{"formula": "W3VS8", "sg": "Imm2", "case": "+0.5% uniaxial strain along [100]", "xc": "GFN1-xTB (tight binding)", "volume [Å³ per atom]": 17}
{"formula": "γ-Ca₃P₂O₈", "experiment": "volume = 11.42 Å³/atom (diffraction)", "xc": "PBEsol", "volume [Å³ per atom]": 11}
{"formula": "ZnTlGaO4", "sg": "R3m", "case": "+1.5% biaxial strain in the (10-10) plane", "xc": "PET-MAD-S 1.6+D3(BJ) (machine-learned potential)", "volume [Å³ per atom]": 12}
{"formula": "Pb₂Pd₃Ge", "sg": "R3̄m, #166", "xc": "PBE", "volume [Å³ per atom]": 20}
{"formula": "Co₃Pd", "sg": "C2/m, #12", "xc": "PBEsol", "volume [Å³ per atom]": 12}
{"formula": "W2CoNi", "sg": "Pmmm", "xc": "PBE", "volume [Å³ per atom]": 13}
{"formula": "ordered NbAs₀.₅P₀.₅", "sg": "Pc, #7", "case": "+3% biaxial strain in the (001) plane", "xc": "PBEsol", "volume [Å³ per atom]": 17}
{"formula": "ordered In₀.₅Al₀.₅As₀.₅Sb₀.₅", "sg": "P3m1, #156", "xc": "PET-MAD-S 1.6 (machine-learned potential)", "volume [Å³ per atom]": 29}
{"formula": "NaSr2SiI", "sg": "P4mm", "case": "-1% uniaxial strain along [001]", "xc": "r2SCAN", "volume [Å³ per atom]": 43}
{"formula": "löllingite (iron diarsenide)", "experiment": "volume = 15.24 Å³/atom (diffraction)", "xc": "LAK", "volume [Å³ per atom]": 16}
{"formula": "BAlAsSb", "sg": "Pmm2, #25", "xc": "MACE-MPA-0 (machine-learned potential)", "volume [Å³ per atom]": 20}
{"formula": "NiAl (nickel monoaluminide)", "sg": "R3̄m, #166", "experiment": "NiAl (Pm-3m): volume = 11.96 Å³/atom (diffraction)", "xc": "PBE", "volume [Å³ per atom]": 13}
{"formula": "Mg₂ZnO₃", "sg": "P6̄m2, #187", "case": "-0.5% biaxial strain in the (0001) plane", "xc": "r2SCAN", "volume [Å³ per atom]": 11}
{"formula": "TiSnS₄", "sg": "Imma, #74", "case": "+1% uniaxial strain along [010]", "xc": "LDA", "volume [Å³ per atom]": 20}
{"formula": "ZrHfGeN", "sg": "R3m", "xc": "PBEsol", "volume [Å³ per atom]": 15}
{"formula": "ordered Al₀.₇₅In₀.₂₅N", "sg": "Pm3̄m, #221", "xc": "PBEsol", "volume [Å³ per atom]": 10}
{"formula": "ordered Nb₀.₅Ta₀.₅C", "sg": "P4/mmm, #123", "xc": "revPBE", "volume [Å³ per atom]": 11}
{"formula": "YScAl₂O₆", "sg": "I4̄2m, #121", "xc": "PBEsol", "volume [Å³ per atom]": 10}
{"formula": "ordered GaP₀.₇₅As₀.₂₅", "sg": "I4̄2m, #121", "xc": "GFN1-xTB (tight binding)", "volume [Å³ per atom]": 23}
{"formula": "ZrVTe₈", "sg": "P422, #89", "case": "+1% uniaxial strain along [110]", "xc": "PET-OMat-S (machine-learned potential)", "volume [Å³ per atom]": 31}
{"formula": "Mo₆RhPt", "sg": "P4/mmm, #123", "xc": "PBEsol", "volume [Å³ per atom]": 15}
{"formula": "NaMgAs", "sg": "P4/nmm, #129", "case": "at 0.5 GPa", "experiment": "NaMgAs (P4/nmm) at ambient pressure: volume = 23.26 Å³/atom (diffraction)", "xc": "PET-OMAD-S (machine-learned potential)", "volume [Å³ per atom]": 22}
{"formula": "RhPtCu₆", "sg": "P6̄m2, #187", "xc": "PBE", "volume [Å³ per atom]": 13}
{"formula": "MgCd₂PAs", "sg": "P3m1, #156", "case": "+2.4% uniaxial strain along [11-20]", "xc": "PBEsol", "volume [Å³ per atom]": 21}
{"formula": "Ta2O5", "sg": "Pmm2", "experiment": "Ta2O5 (Pmmm): volume = 12.73 Å³/atom (diffraction)", "xc": "PET-OMat-S (machine-learned potential)", "volume [Å³ per atom]": 13}
{"formula": "MnCoNi₆", "sg": "P4/mmm, #123", "case": "-0.8% biaxial strain in the (001) plane", "xc": "PBEsol", "volume [Å³ per atom]": 11}
{"formula": "Ti₂HfCN₂", "sg": "P3m1, #156", "xc": "MACE-MPA-0 (machine-learned potential)", "volume [Å³ per atom]": 11}
{"formula": "ordered InP₀.₂₅As₀.₅Sb₀.₂₅", "sg": "Cm, #8", "xc": "PBEsol", "volume [Å³ per atom]": 29}
{"formula": "CrSe (chromium(II) selenide)", "sg": "P6₃mc, #186", "experiment": "CrSe (P63/mmc): volume = 17.97 Å³/atom (diffraction)", "xc": "PBE", "volume [Å³ per atom]": 24}
{"formula": "Sr₂TaSnO₆", "sg": "P4/mmm, #123", "case": "at 10 GPa", "xc": "PET-OMat-S (machine-learned potential)", "volume [Å³ per atom]": 13}
{"formula": "Ca₂ZnO₃", "sg": "Immm, #71", "case": "+3.6% biaxial strain in the (001) plane", "xc": "PET-OMat-S (machine-learned potential)", "volume [Å³ per atom]": 13}
{"formula": "ordered Hf₀.₇₅Zr₀.₂₅O₂", "sg": "Amm2, #38", "case": "+1.5% biaxial strain in the (010) plane", "xc": "PET-OMAD-S (machine-learned potential)", "volume [Å³ per atom]": 11}